According to r²SCAN, the (100) surface of Nb4Ti4Zn (I4/mmm) (14.0 Å film) has a mean distance to the nearest neighbour of 2.755 Å, a distance between the film's outermost nuclei of 12.41 Å and a shortest distance between two atoms of 2.718 Å.
At the GGA-PBEsol level, the (101) surface of Hf2Ir3Mg (P4/mmm) (15.0 Å film) shows a work function of 3.8 eV.
At the HSE level, the (100) surface of MgZn2Te3 (I-4m2) (8.7 Å film) shows an electron affinity of 3.1 eV.
According to mBJ, AlAsIn3P2Sb (Cm) has a mean electron mass of 0.12 electron masses.
At the GGA-PBEsol level, the (11-20) surface of Bi2La3Te (P-3m1) (9.2 Å film) shows a surface energy of 0.9 J/m².
According to M06-SX, BrTeY (Pmmn) has a computed widest gap near the Fermi level of 2.168 eV and a computed gap between filled and empty levels of 2.168 eV.
At the r²SCAN level, Ti3Al (P63/mmc) shows a lattice constant a of 5.751 Å and a lattice constant c of 4.633 Å. Experiment gives it a = 5.77, c = 4.64 Å (DO19).
At the PBEsol+D3 level, the (100) surface of ordered InP0.25As0.75 (Pmn21) (6.4 Å film) shows an electron affinity of 4.6 eV.
At the r2SCAN+SOC level, a sodium-on-niobium substitution (Na_{Nb}) (site 1 of 2) in monoclinic C5Nb6 (1 in 18) shows a density of states within about 0.4 eV of the Fermi level of 0.290 states/eV per atom.
At the r²SCAN level, the (100) surface of ordered HgS0.6Se0.4 (C2) (9.5 Å film) shows an electron affinity of 4.6 eV.
At the r2SCAN+D3(BJ) level, the (100) surface of LaPtInGa2 (P4/nmm) (8.8 Å film) shows a surface energy of 1.3 J/m².
At the DFT-LDA level, Ca2RuZn6 (P-3m1) (remark: doubtful: it includes the strain energy of another functional's geometry) shows an energy of formation of -0.1 eV per atom.
At the PBEsol+DMFT level, the (110) surface of Al3NbRh2 (P4/mmm) (4.2 Å film) shows a largest lasting moment of a d shell in the paramagnet of 0.059 μB, a largest instantaneous moment of a d shell of 1.760 μB and a mass enhancement of the quasiparticles of 1.080.
According to MACE-MPA-0 (machine-learned potential), KNb3O9Rb2 (P3m1) has a volume of 14 Å³ per atom.
According to HSE, an arsenic-on-tin substitution (As_{Sn}) in AuNi2Sn (I4/mmm) (1 in 8) (remark: doubtful) has a substitution energy of 0.6 eV.
At the r2SCAN+SOC level, an ultrathin sheet of Se4Sn3 shows a work function of 5.2 eV.
At the r²SCAN level, BrCs4H3 (Pmmm) shows an energy of formation of -0.7 eV per atom.
At the r²SCAN level, a neutral O vacancy (site 2 of 2) in ScVO3 (Pnma) (40-atom cell) shows a mean outward shift of the defect site's first shell of neighbours of -0.025 Å and a largest shift of a host atom of 0.098 Å.
At the HISS level, SmOF (samarium oxyfluoride) (Pnma) shows a largest spin moment on one atom of 4.872 μB.
According to r2SCAN+D3(BJ)-ATM+SOC, ordered Zr3In0.5Al0.5 (Pm-3) has a density of states within about 0.4 eV of the Fermi level of 1.056 states/eV per atom.
According to HSE, the (100) surface of Cu5Rh2 (C2/c) (11.4 Å film) (remark: doubtful: it includes the strain energy of another functional's geometry) has a surface energy of 1.6 J/m².
According to GGA-PBEsol, Pb substituting for Ge (site 1 of 5) in Ti4GaGe7 (C2) (1 in 28) has a substitution energy of 1.6 eV.
According to HSE06+D3(BJ), an ultrathin sheet of SSeW (Pmma) (2 layers) has a computed band gap of 1.8 eV. As measured, SSeW (P3m1) has an optical gap of 1.9 eV (film, 1 layer, 0 K, photoluminescence).
At the DFT-LDA level, GeSeTe (P3m1) shows a lowest optical phonon at the zone centre (negative if imaginary) of 73.07 cm⁻¹.
At the SOGGA level, AlV3 (P4/mmm) (remark: doubtful: it includes the strain energy of another functional's geometry) shows an energy of formation of -0.2 eV per atom.
According to r²SCAN, a neutral vacant indium site (Va_{In}) in In2Pd9Y (P4/mmm) (24-atom cell, from the pure elements) has a defect formation energy of 3.5 eV.
According to GGA-PBEsol, Nb2Ru6VZn3 (Immm) has a volume of 14 Å³ per atom.
At the r²SCAN level, Ti substituting for As (3-fold site) in As2Se3 (C2/m) (1 in 12) (remark: doubtful: it includes the strain energy of another functional's geometry) shows a substitution energy of -2.3 eV.
At the r²SCAN level, a neutral vacant selenium site (Va_{Se}) in CdSeTeZn (R3m) (28-atom cell, from the pure elements) shows a defect formation energy of 2.9 eV.
According to r2SCAN+rVV10, an antimony-on-tin substitution (Sb_{Sn}) (next to 6 S) in NbS3SeSn (P3m1) (1 in 6) has a density of states within about 0.4 eV of the Fermi level of 0.394 states/eV per atom.
According to SOGGA, a neutral zirconium antisite on the tin site (Zr_{Sn}) in RuSn2Zr6 (P-62m) (27-atom cell, from the pure elements) (remark: doubtful: it includes the strain energy of another functional's geometry) has a defect formation energy of 1.9 eV.
According to r2SCAN+D3(BJ)-ATM, a neutral As vacancy (next to 3 Ga and 1 In) in In5Ga2P5As2 (Cm) (42-atom cell, from the pure elements) (remark: doubtful: it includes the strain energy of another functional's geometry) has a defect formation energy of 3.5 eV.